Simulation summary

## monoclinic Cd1 Mn1 Te2 in Cm, +1.5% shear strain between [100] and [010]
vdW-DF2 results
computed bandgap: 0.9 eV
observed: unstrained Cd1 Mn1 Te2 (alloy, F-43m): band gap 2.2 eV (293 K, optical absorption edge)

## trigonal Ge2 Sb1 Sc1 Te5 in P3m1, +3.6% biaxial strain in the (0001) plane
PBE0 results
computed bandgap: 1.1 eV

## 2H-zinc selenide
LAK results
computed bandgap: 2.2 eV
observed: band gap 2.83 eV (wurtzite, 300 K)

## rhombohedral Al1 N2 Sc1 in R-3m
WC results
computed bandgap: 0.7 eV